Calculated properties

lithium nickel silver oxide (Li3Ni3AgO8) (R-3m, No. 166), +2% biaxial strain in the (0001) plane
functional: GGA-PBEsol
net magnetic moment: 0.2 μB per atom

half-Heusler ZrCoBi, -1.5% uniaxial strain along [110]
functional: PET-OMAD-S (machine-learned potential)
lowest optical phonon at the zone centre (negative if imaginary): 177.2 cm⁻¹

molybdenum sulfide (MoS2), freestanding sheet, +0.5% uniaxial strain in its plane, at right angles to a shortest lattice vector
functional: non-SCC DFTB+LJ (tight binding)
remark: without LO-TO splitting
highest zone-center phonon frequency: 726 cm⁻¹

magnesium cadmium zinc selenide (MgCd3Zn3Se7) (R3m, No. 160), +3% biaxial strain in the (0001) plane
functional: DFT-LDA
mean electron effective mass: 0.08 electron masses

ordered W0.5Mo0.5S2, freestanding sheet, -1.5% uniaxial strain in its plane, at right angles to a shortest lattice vector
functional: GGA-PBE
energy relative to the unstrained cell: 2.752 meV/atom
uniaxial stress, positive in tension: -2.009 N/m

rhombohedral Al4C3 (R-3m, No. 166), +1% uniaxial strain along [0001]
functional: MACE-MPA-0 (machine-learned potential)
volume: 12 Å³ per atom
experiment: unstrained Al4C3 (R-3m): volume 11.42 Å³/atom (diffraction)

W2MoS3Se3, sheet, +3.6% uniaxial strain in its plane, at right angles to a shortest lattice vector, other dimensions held
functional: GGA-PBEsol
remark: doubtful
electron affinity: 3.9 eV

MgY2Ni2 intermetallic (P4/mbm, No. 127)
functional: GGA-PBE
formation energy: -0.4 eV per atom